PET-OMAD-S (machine-learned potential) gives a neutral S-on-Se antisite in Pb4S2SeTe in R-3m (32-atom cell, from the pure elements) an E_f of 0.00 eV. hybrid DFT (HSE06) gives Ta3TiVC5 in I4mm a N(E) within ~0.2 eV of E_F of 0.324 states/eV per atom. DFT (PBEsol) gives CuMoO4-III (001) in P-1 (film thickness 5.8 Å) (remark: not the ground state) a N(E) within ~0.2 eV of E_F of 0.256 states/eV per atom and a spin polarization near the Fermi level of -27.52 %. DFT (r2SCAN) predicts that Hf2Fe2IrRhIn2 in P-4m2 has a N(E) within ~0.4 eV of E_F of 0.319 states/eV per atom. DFT (PBEsol) predicts that Ti substituting for Co in B2 CoFe in Pm-3m (1 in 16) (remark: doubtful) has a lattice parameter a of 2.808 Å, an average distance from the impurity site to the 8 nearest atoms of 2.459 Å and a relative variation of the volume per atom of 0.682 %. vdW-DF-cx gives Pd8Cu3 in C2/m a N(E) within ~0.4 eV of E_F of 1.239 states/eV per atom. Experiment gives bulk TiIrGe (Pnma) a band gap of 0 eV (a metal, no gap). PBEsol+DMFT gives TiIrGe (11-20) in P-6m2 (film thickness 4.2 Å) a calculated E_g of 0.00 eV. DFT (r2SCAN) gives SrLaAgTe3 in P2_1/m a density ρ of 5.839 g/cm³, a mean nearest-neighbour (NN) spacing of 3.073 Å, a lattice parameter a of 9.404 Å, a cell parameter along the b axis of 4.426 Å, a cell length c of 9.998 Å and a β angle of the conventional unit cell of 101.4 deg. HISS predicts that Pt4Pd4Bi in I4/mmm has a calculated E_g of 0.00 eV. hybrid DFT (HSE06) gives a strontium-on-calcium substitution in a sheet of CaHI (12.5% Sr substitution) a calculated widest band gap in the vicinity of the Fermi level of 4.835 eV and a calculated energy gap between occupied and unoccupied states of 4.835 eV. TASK gives LaBiO2I2 in P4mm a median energy of optical transitions of 7.014 eV. DFT (PBEsol) gives NiAlS2 (110) in I-42d (film thickness 3.7 Å) a net spin moment of 0.25 μ_B/atom.